* Ba₄Rh₂AgAuN₂ in I4/mmm: optB88-vdW volume 25.9 Å³ per atom
* InGa₄P₅ (112̄0) in R3m, 3.9 Å film: r2SCAN meta-GGA ionization potential 5.81 eV
* CuAl5 in P4/mmm: r2SCAN meta-GGA density of states within about 0.2 eV of the Fermi level 0.349 states/eV per atom
* In₃GaAs₃Sb in R3m: MS-PBEl calculated gap between filled and empty levels 0.000 eV
* Sc₂Sb, (101)-oriented film, about 7 Å thick, with Y for the outermost Sc: v2-sregTM work function 3.19 eV
* BaSrSn₂Se₄ in P2/m, phosphorus atom occupying a selenium lattice site (next to 1 Ba, 3 Sn and 2 Sr), 1 in 16: AM05 (remark: doubtful: it includes the strain energy of another functional's geometry) substitution energy 1.97 eV
* Sc₈C₅ in C2/m, hafnium atom occupying a scandium lattice site (site 2 of 3), 1 in 16: HSE06 hybrid DFT density of states within about 0.4 eV of the Fermi level 0.396 states/eV per atom
* CaPd₂SiP (100) in I4mm, 8.2 Å film: DFT (PBEsol) surface energy 1.25 J/m²
* CaPuO₄ in R3̄m: PBEsol+SOC largest spin moment on one atom 2.134 μB, largest orbital moment on one atom, in size 2.275 μB
* CoAsO₄ in C2/m: rVV10 (remark: doubtful) hole mass (harmonic mean over directions) 3.708 m_e
* MgMoF₆ in C2/m, atomically thin sheet, 1 layer: GW (G₀W₀@r2SCAN) (remark: doubtful: the run may have ended in a false, metastable or unconverged electronic or spin state) calculated band gap 4.76 eV
* Ba2Zr3O8 in C2/m, (110) surface, 11.5 Å film: HSEsol calculated smallest direct gap 5.285 eV
* RbK3C4O4 in Amm2: SCAN calculated band gap 2.62 eV
* PtCu₆ (101) in I4/mmm, 8.0 Å film: PET-OMat-S (machine-learned potential) surface energy 1.71 J/m²
* tantalum(IV) telluride in P6̄m2, atomically thin sheet, 2 layers: rVV10 cleavage energy 0.50 J/m²
* Y₃Cu (110) in P4/mmm, 12.2 Å film: MACE-MPA-0 (machine-learned potential) surface energy 0.84 J/m²
* TaMo (100) in P4/nmm, 9.6 Å film: DFT-LDA (remark: doubtful) density of states within about 0.2 eV of the Fermi level 0.962 states/eV per atom
* SnPtS₂Te₂ in P3m1, gallium atom occupying a tin lattice site, 25% Ga: HSE12s density of states within about 0.4 eV of the Fermi level 0.158 states/eV per atom
* Fe₂CoPtNi₂ (110) in P4mm, 3.6 Å film: r2SCAN meta-GGA density of states within about 0.2 eV of the Fermi level 0.991 states/eV per atom, spin polarisation near the Fermi level -58.84 %, largest spin moment on one atom 3.168 μB
* FeCo₅ in P3̄m1: DFT (PBEsol) calculated band gap 0.00 eV
* Au₂Al (010) in Cmc2₁, 13.3 Å film: r2SCAN meta-GGA density of states within about 0.2 eV of the Fermi level 0.255 states/eV per atom
* La₁₂InSn₃ in P4/mmm, aluminum atom occupying a tin lattice site (site 1 of 2), 1 in 6: r2SCAN meta-GGA substitution energy 1.27 eV
* manganese mononitride in Fm3̄m: DFT (PBEsol) (remark: not the ground state) density of states within about 0.4 eV of the Fermi level 0.619 states/eV per atom, spin polarisation near the Fermi level -22.72 %, largest spin moment on one atom 2.385 μB [measured: MnN (θ, tetragonally distorted rocksalt, I4/mmm): ordered moment = 3.3 μB (for Mn, 298 K, neutron powder diffraction)]
* Mg2NiAg in Fm-3m, (110) surface, 11.1 Å film: DFT-LDA work function 4.23 eV
* In₅P₂AsSb₂ (100) in Imm2, 6.5 Å film: SG4 (remark: doubtful: it includes the strain energy of another functional's geometry) surface energy 0.53 J/m²
* Co₂PdNi in P6̄m2: EAM (force field) volume 12.2 Å³ per atom
* FeCo₈ (100) in I4/mmm, 3.7 Å film: r2SCAN meta-GGA work function 4.26 eV
* YZnAsO (112̄0) in R3̄m, 9.8 Å film: SOGGA calculated smallest direct gap 0.999 eV [measured: bulk YZnAsO (P4/nmm): band gap = 1.9 eV (optical)]
* MgCd₃STe₃ (112̄0) in R3m, 4.5 Å film: r2SCAN meta-GGA surface energy 0.25 J/m²
* Ge in R-3m: HSE06 hybrid DFT (remark: doubtful: the k-mesh, or the interpolation on it, may be too coarse) density of states within about 0.4 eV of the Fermi level 0.306 states/eV per atom
* MgZrGe₂O₇ in C2, neutral native oxygen interstitial, 33-atom cell: r2SCAN+rVV10 net spin moment of the cell 2 μB, largest spin moment on one atom 1.309 μB
* AlB2-type thorium disilicide: SevenNet-0 (machine-learned potential) energy of formation -0.63 eV per atom [measured: formation enthalpy = -0.6015 eV/atom (hexagonal, 298 K)]